Calculated properties

monoclinic Eu2RbKO4 (space group #10), (1+1) SL / DFT-PBEsol / mean distance from Rb to its 6 nearest neighbours 2.861 Å / mean distance from K to its 6 nearest neighbours 2.846 Å
orthorhombic HgMgCd4Se4Te2 (space group #31), (2+2) SL / DFT-HSE06 / mean electron effective mass 0.10 m_e
monoclinic Pt2SnZrS2Se6 (space group #6), (2+2) SL / rev-vdW-DF2 / volume 22.9 Å³/atom
monoclinic Zn2YLaAs2O2 (space group #11), (2+2) SL / DFT-r2SCAN / formation energy -2.09 eV/atom
MgHf2In (space group P4/mmm) / DFT-PBEsol / formation energy -0.08 eV/atom
tetragonal MoY2O2 (space group #139) / DFT-PBEsol / shear modulus (Hill average) 35.87 GPa / Young's modulus (Hill average) 93.94 GPa / elastic constant C11 134.3 GPa / elastic constant C12 84.42 GPa / elastic constant C13 56.38 GPa / elastic constant C33 98.22 GPa
MoMnCoGa (space group F-43m) / DFT-r2SCAN (remark: doubtful) / volume 13.2 Å³/atom
orthorhombic GaAlCo2Ge2 (space group #26), (1+1) SL / PET-OMat-S (machine-learned potential) / shear modulus (Hill average) 59.21 GPa / Young's modulus (Hill average) 151.2 GPa / highest zone-centre vibration of the computed cell 362.2 cm⁻¹ / Poisson's ratio (Hill average) 0.277 / longitudinal speed of sound in a polycrystal 5.337 km/s / transverse speed of sound in a polycrystal 2.963 km/s
CrB-type YGe / SevenNet-0 (machine-learned potential) / volume 23.1 Å³/atom
rhombohedral Pt3Zn2 (space group #166) / DFT-PBEsol / density of states within about 0.4 eV of the Fermi level 0.767 states/eV per atom
Hf2V2FeRuNi2 (space group Pmm2), 1 + 1 superlattice / DFT-r2SCAN / mean distance from Fe to its 13 nearest neighbours 2.732 Å
wurtzite zinc sulfide / CHGNet 0.3.0 (machine-learned potential) / elastic constant C44 17.75 GPa / Poisson's ratio (Hill average) 0.348 / longitudinal speed of sound in a polycrystal 4.939 km/s / transverse speed of sound in a polycrystal 2.385 km/s / elastic Debye temperature 292.6 K; vs measured: C44 = 28.6 GPa, Poisson's ratio = 0.31 (single crystal); ZnS (F-43m): transverse speed of sound = 2.78 km/s (from the shear modulus and density); ZnS (phase not stated): Debye temperature = 310 K; ZnS (β, F-43m): longitudinal speed of sound = 5.51 km/s